Computed values

## LaScO<sub>3</sub> in #187
LDA results
volume: 18.0 Å³ per atom
experiment: LaScO3 (Pnma): volume = 13.31 Å³/atom (diffraction)

## MgSiO3 post-perovskite in Cmcm, -2% uniaxial strain along [010]
GGA-PBEsol results
volume: 8.1 Å³ per atom
experiment: unstrained MgSiO3 (Pbca): volume = 10.43 Å³/atom (diffraction)

## wurtz-stannite MnCu<sub>2</sub>SiS<sub>4</sub>
GGA-PBEsol results
volume: 17.8 Å³ per atom

## CaPdBi<sub>2</sub>O<sub>6</sub> in #146
r²SCAN results
volume: 14.0 Å³ per atom

## Pb4Sn2S2TeSe3 in C2
PET-OMat-S (machine-learned potential) results
volume: 29.4 Å³ per atom

## Ba3Mg2Cu2As4 in P-3m1
HISS results
volume: 25.9 Å³ per atom

## Pt2Rh in I4/mmm
HISS results
volume: 14.5 Å³ per atom

## Mo<sub>2</sub>GeSi<sub>3</sub> in #99
r²SCAN results
volume: 13.8 Å³ per atom

## GeSi<sub>3</sub> in #156, (0001) in-plane biaxial strain of +2.4%
r²SCAN results
volume: 21.6 Å³ per atom

## La2Rh3Ni in R-3m
HSE06 results
volume: 17.8 Å³ per atom

## In<sub>2</sub>Al<sub>2</sub>P<sub>3</sub>Sb in #160, (11-20) in-plane biaxial strain of +2%
r2SCAN+SOC results
volume: 25.9 Å³ per atom

## MgZnO<sub>2</sub> in #115, at p = 5 GPa
GGA-PBEsol results
volume: 11.4 Å³ per atom

## CaZn<sub>2</sub>H<sub>3</sub>O<sub>3</sub>F<sub>3</sub> in #8
GGA-PBEsol results
volume: 10.9 Å³ per atom

## YRh<sub>2</sub>B<sub>2</sub> in #70
r²SCAN results
volume: 14.2 Å³ per atom

## Mn3Si in Pm-3n
MS-PBEl results
remark: doubtful
volume: 10.7 Å³ per atom
experiment: Mn3Si (Fm-3m): volume = 11.67 Å³/atom (diffraction)

## SrPdP in I41md, -1.5% uniaxial strain along [100]
MACE-MPA-0 (machine-learned potential) results
volume: 21.9 Å³ per atom

## hexagonal Pt<sub>2</sub>Si
HSE06 results
volume: 14.4 Å³ per atom
experiment: Pt2Si (I4/mmm): volume = 15.49 Å³/atom (diffraction)

## Pb<sub>3</sub>Sn<sub>2</sub>CdTe<sub>6</sub> in #12
r²SCAN results
volume: 32.9 Å³ per atom

## orthorhombic ordered Al<sub>0.25</sub>In<sub>0.25</sub>Ga<sub>0.5</sub>As<sub>0.75</sub>Sb<sub>0.25</sub> in Amm2
r2SCAN+SOC results
volume: 25.7 Å³ per atom

## chalcopyrite-type ZnSnP<sub>2</sub>, -0.8% strain applied along the [001] axis
HSE06 results
volume: 22.7 Å³ per atom

## YHf<sub>2</sub>B<sub>6</sub> in #191
r²SCAN results
volume: 10.6 Å³ per atom

## MgTeO<sub>4</sub> in #82
HSE06 results
volume: 22.8 Å³ per atom

## vacancy-ordered double perovskite Cs<sub>2</sub>TeCl<sub>6</sub>
mBEEF results
volume: 34.3 Å³ per atom
experiment: volume = 31.65 Å³/atom (diffraction)

## SrCaMgPSb in #36
PET-MAD-S 1.6 (machine-learned potential) results
volume: 28.5 Å³ per atom